Computed values

Formula	Symmetry	Case	Functional	Remark	Result	expt.
cubic perovskite SnPbO3	-	-	GW (G0W0 from PBE)	-	calculated minimum direct energy gap 3.849 eV	SnPbO3 (Fd-3m): band gap 2.8 eV (powder, UV-vis diffuse reflectance)
Zr4GeAs7	Pm, No. 6	-	r2SCAN	-	mean distance between the As site and its first-shell neighbors 2.830 Å	-
PbSiCSn	P3m1, No. 156	-	LDA	-	density of electronic states g(E) within roughly 0.4 eV on either side of the Fermi level 0.352 states/eV per atom	-
Mg3Pd2	P-3m1, No. 164	-	PBEsol	-	frequency of the lowest Γ-point optical mode (negative values denote imaginary frequencies) 113.8 1/cm	-
GaIn3Ag3Au	Amm2, No. 38	(010) plane strained biaxially by -2%	AM05	-	density of electronic states g(E) within roughly 0.2 eV on either side of the Fermi level 0.308 states/eV per atom; strain energy E_s 3.791 meV/atom; ⟨σ_∥⟩ (tension positive) -0.971 GPa	-
Hf3CN2	P2/m	+2% biaxial strain in the (100) plane	r2SCAN	-	atomic volume 12 Å³ per atom	-
SnCa2GeF8	P4mm, No. 99	-	LDA	-	calculated minimum direct energy gap 3.722 eV	-
Al2Te3	P-3m1, No. 164	uniaxially strained by +1.2% along [11-20]	PBE+D3(BJ)	-	lattice parameter along the a axis 3.982 Å; lattice constant c 9.647 Å; mass per unit volume 5.434 g/cm3; mean nearest-neighbor separation 2.736 Å; min. Al–1NN distance 2.686 Å; distance from aluminum to the furthest atom in its first coordination sphere 2.967 Å	unstrained Al2Te3 (defect wurtzite): density 4.5 g/cm³
Pt3S4	Fd-3m, No. 227	using the Ni3S4 cell parameters	PBE	-	calculated minimum direct energy gap 1.012 eV	-
SiGe	Cc, No. 9	(010) plane strained biaxially by -2%	Tersoff (force field)	-	atomic volume 21 Å³ per atom	-
rock-salt ZrC	Fm-3m	-	PBE	-	elastic stiffness constant C44 153.5 GPa; Poisson's ratio (Hill) 0.205; longitudinal sound speed in the polycrystalline material 8.198 km/s; polycrystalline transverse sound velocity 4.995 km/s; Debye temperature (elastic) 697.2 K	C44 159.3 GPa (single crystal, 298 K, carbon-deficient, ZrC0.89 to ZrC0.94), Poisson's ratio 0.2 (face-centred cubic), longitudinal speed of sound 8.24 km/s (298 K), Debye temperature 699 K (experimental value quoted from Chang)
GeSi2	P3m1, No. 156	-3% axial strain along [0001] at fixed cross-section	PET-OMat-S (machine-learned potential)	-	frequency of the lowest Γ-point optical mode (negative values denote imaginary frequencies) 69.93 1/cm	-
Ti2ZrSr3O9	P-3m1, No. 164	-	MACE-MPA-0+D3(BJ) (machine-learned potential)	-	bulk modulus B_0 170 GPa	-
hexagonal La2O2S	-	-	PBE	-	atomic volume 20 Å³ per atom	volume 19.70 Å³/atom (diffraction)
Ag3As	Pm-3m, No. 221	-	PBEsol	-	polycrystalline transverse sound velocity 1.738 km/s; Debye temperature (elastic) 227.1 K	-
InGaCu2Se4	I-4, No. 82	(001) plane strained biaxially by -2.4%	PBE0	-	calculated minimum direct energy gap 1.644 eV	-
δ-MoN	P6_3mc, No. 186	uniaxially strained by -2% along [0001]	PBE	doubtful	strain energy E_s 7.804 meV/atom	-
B2 CoGa	Pm-3m	-3.6% uniaxial strain along [110]	RPBE	-	frequency of the lowest Γ-point optical mode (negative values denote imaginary frequencies) 205.7 1/cm	-
LiPSe2	C2/m, No. 12	-	PBE+D3(BJ)	-	calculated band gap 0.0 eV	-
Mo3TaS5Se3	Pm, No. 6	uniaxially strained by +1.5% along [001]	GFN1-xTB (tight binding)	-	atomic volume 18 Å³ per atom	-
Ni3MnN	P4/mmm, No. 123	-	SevenNet-l3i5 (machine-learned potential)	without LO-TO splitting	highest phonon wavenumber at q = 0 (without LO–TO splitting) 544 1/cm	-
SrC2N2S2	C2/c, No. 15	(001) plane strained biaxially by -1%	HSE06@PBE	-	calculated band gap 5.0 eV	-
NbTaN2	C2/m, No. 12	under 6 GPa pressure	r2SCAN	-	density of electronic states g(E) within roughly 0.2 eV on either side of the Fermi level 0.297 states/eV per atom	-
Ga4Sb3As	P-43m, No. 215	uniaxially strained by +1% along [001]	LDA	-	density of electronic states g(E) within roughly 0.2 eV on either side of the Fermi level 0.022 states/eV per atom; strain energy E_s 0.543 meV/atom; uniaxial stress σ (positive in tension) 0.670 GPa	-